Calculated properties

crystal & symmetry & case & theory & remark & total magnetic moment per atom [μB per atom] & expt. \\
\hline
Na$_{3}$Ti$_{2}$CoO$_{6}$ & C2/m, monoclinic & - & DFT-r2SCAN & - & 0.2 & - \\
PdMn7 & Fm-3m & -3% biaxial strain in the (001) plane & DFT (LDA) & doubtful: the cells may be in different spin or electronic states, so their differences needn't come from the stated change & 0.0 & - \\
GdSc$_{4}$ & I4/mmm, tetragonal & - & DFT-HSE06 & - & 0.6 & - \\
Cu2SiO4 & I-42d & +1.6% biaxial strain in the (001) plane & LDA+U & - & 0.3 & - \\
NbNi$_{3}$ & Pm$\bar{3}$m, cubic & - & MS1 & - & 0.2 & - \\
TiCo$_{4}$Pt & F$\bar{4}$3m, cubic & - & DFT-r2SCAN & doubtful & 1.1 & - \\
PbRuTeO$_{6}$ & P312, trigonal & +1% biaxial strain in the (0001) plane & LAK & - & 0.2 & - \\
GdSnO & P4/nmm, tetragonal & - & MS-PBEl & - & 2.3 & - \\
RuSi & P4/nmm, tetragonal & on the lattice of PtSi & DFT (LDA) & - & 0.0 & - \\
Ni$_{2}$TaPO$_{7}$ & Cm, monoclinic & - & DFT-HSE06 & not the ground state & 0.4 & - \\
MnZn$_{6}$CoN$_{2}$ & I4/mmm, tetragonal & - & PBEsol+SOC & doubtful & 0.1 & - \\
MnGa4 & Im-3m & at 2 GPa & rSCAN & - & 0.0 & - \\
TiNb$_{2}$CN$_{2}$ & P3m1, trigonal & - & DFT-r2SCAN & - & 0.1 & - \\
Al$_4$RuAgCo$_4$ & P2/m & - & PBEsol+SOC & - & 0.5 & - \\
PdNi2Ga & P4/mmm & +1.6% biaxial strain in the (110) plane & HSEsol & - & 0.3 & - \\
LiMn$_{2}$GaO$_{4}$ & I$\bar{4}$2m, tetragonal & - & PBEsol+SOC & not the ground state & 1.2 & - \\
CaInFeF$_{6}$ & P312, trigonal & - & DFT-HSE06 & - & 0.6 & - \\
ZrIrCoAl & F-43m & +1.2% biaxial strain in the (001) plane & vdW-DF-cx & - & 0.3 & - \\
RhNiP & F$\bar{4}$3m, cubic & on the lattice of CuNiP & DFT-HSE06 & - & 0.0 & - \\
L10 CoPt & P4/mmm, tetragonal & -1.2% uniaxial strain along [110] & DFT-r2SCAN & - & 1.2 & unstrained CoPt (P4/mmm): net moment 1.2 μB/atom \\
BaFe2Se4 & I4/m & - & SCAN & not the ground state & 0.9 & - \\
CrZnSn2O6 & R3 & - & AM05 & - & 0.3 & - \\
FeIr$_{2}$Rh & I$\bar{4}$m2, tetragonal & - & LDA (VWN) & - & 0.7 & - \\
VWTaO$_{6}$ & P4$_{2}$nm, tetragonal & - & DFT-HSE06 & not the ground state & 0.2 & - \\
MnCoF$_{6}$ & R$\bar{3}$, rhombohedral & - & LDA+U & not the ground state & 0.8 & - \\
Pt$_{2}$NiGa & P4/mmm, tetragonal & - & DFT-r2SCAN & - & 0.2 & - \\
ZrTiFeAl$_{3}$ & R3m, rhombohedral & - & DFT-r2SCAN & doubtful & 0.2 & - \\
CoNi$_{2}$Ag & R$\bar{3}$m, rhombohedral & - & r²SCAN+rVV10 & - & 0.8 & - \\
hexagonal FeGe & - & - & r²SCAN+rVV10 & - & 1.1 & FeGe (cubic B20, P213): saturation moment per atom 0.5 μB \\
La$_{2}$Co$_{2}$NiPtAs$_{4}$ & C222, orthorhombic & - & PBEsol+SOC & - & 0.2 & - \\
FePt2 & Immm & - & DFT-r2SCAN & - & 1.3 & - \\
Y$_{2}$MnV$_{3}$Al$_{4}$C$_{2}$ & Fmmm, orthorhombic & - & vdW-DF-cx & not the ground state & 0.2 & - \\